| Compound | Symmetry | System | Functional | Remark | Result | experimental value |
|---|---|---|---|---|---|---|
| Sn$_2$Si$_4$C$_5$Ge | P3m1 | (0001)-plane biaxial strain: -1% | rev-vdW-DF2 | - | cell length a 3.136 angstrom; lattice parameter c 19.35 angstrom; ρ$_{calc}$ 4.862 g/cm^3; avg. NN distance r$_{NN}$ 1.993 angstrom; shortest Si nearest-neighbour distance 1.881 angstrom; maximum first-shell bond length around silicon 1.920 angstrom | - |
| SnSrHfTiO$_6$ | Pmm2 | - | hybrid DFT (HSE06) | - | theoretical lowest direct bandgap 3.836 eV | - |
| Co2NiSi6 | C2/m | Immm order | DFT (r2SCAN) | - | density of electronic states g(E) within roughly 0.4 eV on either side of the Fermi level 0.215 states/eV per atom | - |
| SiGe | P3m1 | - | DFT (LDA) | - | volume 20.6 Å^3/atom | - |
| zinc blende germanium carbide | - | (001)-plane biaxial strain: -2% | DFT (PBEsol) | without LO-TO splitting | highest Γ-point phonon frequency 682 cm^-1 | - |
| Mn4Ni3Pd | Im-3m | +3% biaxial strain in the (111) plane | SevenNet-0 (machine-learned potential) | - | ΔE vs. the undeformed cell 17.51 meV per atom; mean in-plane stress (negative in compression) 6.872 GPa | - |
| SnW$_3$Se$_6$Te$_2$ | - | 2D form | DFT (PBEsol) | doubtful | EA 4.50 eV | - |
| Sr$_3$ZrTi$_2$O$_9$ | P4/mmm | - | DFT (r2SCAN) | - | volume 12.8 Å^3/atom | - |
| SiO$_2$ (silica) | Ama2 | (100)-plane biaxial strain: -1% | DFT (PBEsol) | - | electron effective mass m* 0.55 m0 | SiO2 (amorphous): electron mass = 0.5 m_e (film, tunnelling effective mass, thermally grown thin oxide, Fowler-Nordheim tunnelling) |
| CrTaN$_2$ | P4/mmm | - | DFT (PBE) | - | ρ$_{calc}$ 10.84 g/cm^3; avg. NN distance r$_{NN}$ 2.131 angstrom; cell length a 3.063 angstrom; lattice parameter c 4.261 angstrom; mean bond length between the Cr site and its 6 nearest neighbours 2.154 angstrom | - |
| HfTaSi | Amm2 | -3% [010] uniaxial strain | DFT (PBE) | - | density of electronic states g(E) within roughly 0.2 eV on either side of the Fermi level 0.693 states/eV per atom; ΔE vs. the undeformed cell 5.473 meV per atom; uniaxial stress σ (positive in tension) -3.350 GPa | - |
| HfZr2Se6 | P-3m1 | - | DFT (LDA) | doubtful | density of electronic states g(E) within roughly 0.2 eV on either side of the Fermi level 0.275 states/eV per atom | - |
| CuSn | P4/mmm | - | DFT (PBE) | - | ρ$_{calc}$ 7.929 g/cm^3; avg. NN distance r$_{NN}$ 2.933 angstrom; cell length a 3.194 angstrom; lattice parameter c 3.740 angstrom; mean bond length between the Sn site and its 12 nearest neighbours 3.020 angstrom | - |
| Hf$_2$SnSiO$_8$ | I$\bar{4}$m2 | (001)-plane biaxial strain: -1% | DFT (r2SCAN) | - | volume 11.7 Å^3/atom | - |
| GeSiO$_4$ | P2$_1$/c | - | GW (G0W0 from PBE) | - | theoretical lowest direct bandgap 5.204 eV | - |
| WTi3 | P2/m | - | DFT (PBEsol) | - | density of electronic states g(E) within roughly 0.2 eV on either side of the Fermi level 1.434 states/eV per atom; mean magnitude of the group velocity on the Fermi surface 2.272 10⁵ m/s | - |
| GaAl2InO6 | Cm | - | DFT (PBEsol) | - | theoretical bandgap 2.08 eV | - |
| In$_2$Ga$_3$AsN$_4$ | P1 | +0.8% [001] uniaxial strain | DFT (r2SCAN) | - | electron effective mass m* 0.07 m0 | - |
| rock-salt AgBr | Fm-3m | started as rocksalt | GFN1-xTB (tight binding) | - | longitudinal wave velocity of the polycrystalline aggregate 3.341 km s⁻¹; aggregate shear-wave velocity V$_S$ 1.321 km s⁻¹; Debye characteristic temperature from elastic data 152.2 K | longitudinal speed of sound = 2.9 km/s, Debye temperature = 144 K |
| cubic Ba$_2$BiTaO$_6$ | - | (001)-plane biaxial strain: +1.6% | GW (G0W0 from PBE) | - | theoretical bandgap 3.58 eV | Ba2BiTaO6 (R-3): band gap = 3.2 eV (film, 40 nm, optical absorption) |
| YMnNi2Pb2 | Amm2 | - | DFT (PBE) | - | largest single-site spin moment (m$_{max}$) 3.450 μ_B | - |
| PbFe$_2$HfO$_6$ | R3 | - | PW91 | - | hole conductivity effective mass (directional harmonic mean) 1.711 m0; largest single-site spin moment (m$_{max}$) 3.779 μ_B | - |
| B2 sodium chloride | - | - | DFT (PBE) | - | volume 21.4 Å^3/atom | NaCl (Fm-3m): volume = 22.19 Å³/atom (diffraction) |
| CoNi4Si10 | Immm | -1% biaxial strain in the (100) plane | DFT (PBEsol) | - | maximum first-shell bond length around nickel 2.327 angstrom; out-of-plane strain ε$_⊥$ for the (100) orientation 0.876 % | - |